Computed values

- HfTi<sub>2</sub>GeO<sub>8</sub> (space group Immm): MACE-MPA-0 (machine-learned potential) ΔE<sub>f</sub> -2.9 eV/atom
- TaPtTe<sub>5</sub> (space group Cmcm): PET-MAD-S 1.6 (machine-learned potential) (remark: doubtful: it includes the strain energy of another functional's geometry) ΔE<sub>f</sub> -0.4 eV/atom
- MgNi (space group P6<sub>3</sub>/mmc): HSE06 (remark: doubtful: it includes the strain energy of another functional's geometry) ΔE<sub>f</sub> -0.1 eV/atom
- NbPt2Se3Te3 (space group Cm): r²SCAN+rVV10 ΔE<sub>f</sub> -0.4 eV/atom
- In<sub>5</sub>NAsPSb<sub>2</sub> (space group Pm): TM (remark: doubtful: it includes the strain energy of another functional's geometry) ΔE<sub>f</sub> 0.1 eV/atom
- Ga<sub>2</sub>Se<sub>5</sub> (space group C2/m): r²SCAN+D3(BJ) ΔE<sub>f</sub> -0.5 eV/atom
- MgZr<sub>6</sub>Bi<sub>2</sub> (space group P-62m): LDA (remark: doubtful: it includes the strain energy of another functional's geometry) ΔE<sub>f</sub> -0.2 eV/atom
- H<sub>3</sub>CdSI<sub>3</sub> (space group P1), ultrathin sheet, 1 layer: GAM (remark: doubtful: it includes the strain energy of another functional's geometry) ΔE<sub>f</sub> -0.3 eV/atom
- MgYCo<sub>4</sub> (space group F-43m): LAK (remark: doubtful: it includes the strain energy of another functional's geometry) ΔE<sub>f</sub> -0.1 eV/atom
- Zr<sub>3</sub>MoRu<sub>2</sub>Si<sub>3</sub> (space group Amm2): PET-OMat-S (machine-learned potential) ΔE<sub>f</sub> -0.9 eV/atom
- TiMoN (space group I4<sub>1</sub>md): r²SCAN+rVV10 (remark: doubtful: it includes the strain energy of another functional's geometry) ΔE<sub>f</sub> -1.0 eV/atom
- CaGeO<sub>3</sub> wollastonite: r²SCAN+rVV10 (remark: doubtful: it includes the strain energy of another functional's geometry) ΔE<sub>f</sub> -2.6 eV/atom; vs observed: formation enthalpy -1280 kJ/mol (298 K, thermochemical tables)
- Pt<sub>3</sub>Cu<sub>2</sub>Al<sub>2</sub> (space group R3m): BEEF-vdW (remark: doubtful: it includes the strain energy of another functional's geometry) ΔE<sub>f</sub> -0.3 eV/atom
- CrTiSiN (space group R3m): HSE06 (remark: doubtful: it includes the strain energy of another functional's geometry) ΔE<sub>f</sub> -0.7 eV/atom
- La<sub>5</sub>SnTe<sub>4</sub> (space group I4/m): HSE06 (remark: doubtful: it includes the strain energy of another functional's geometry) ΔE<sub>f</sub> -1.7 eV/atom
- SnC<sub>7</sub> (space group P-43m): RPA@r²SCAN ΔE<sub>f</sub> 1.3 eV/atom
- MgZn<sub>2</sub>S<sub>2</sub>Se (space group Imm2): SOGGA ΔE<sub>f</sub> -0.9 eV/atom
- ordered ZrRhIn<sub>0.75</sub>Ga<sub>0.25</sub> (space group Imm2): r2SCAN ΔE<sub>f</sub> -0.6 eV/atom
- Pt<sub>3</sub>AuSb<sub>8</sub> (space group R-3): PBEsol ΔE<sub>f</sub> -0.4 eV/atom
- MgNiGa (space group P-62m): LDA (remark: doubtful: it includes the strain energy of another functional's geometry) ΔE<sub>f</sub> -0.3 eV/atom
- ordered Na<sub>2</sub>AlScTe<sub>1.5</sub>Se<sub>2.5</sub> (space group Cm): revTPSS (remark: doubtful: it includes the strain energy of another functional's geometry) ΔE<sub>f</sub> -1.2 eV/atom
- La4B2O3N2 (space group Cm): SevenNet-l3i5 (machine-learned potential) ΔE<sub>f</sub> -2.1 eV/atom
- Ag8Al (space group I4/mmm): r²SCAN+SOC ΔE<sub>f</sub> 0.0 eV/atom
- CaLaAuZn (space group F-43m): PBEsol ΔE<sub>f</sub> -0.5 eV/atom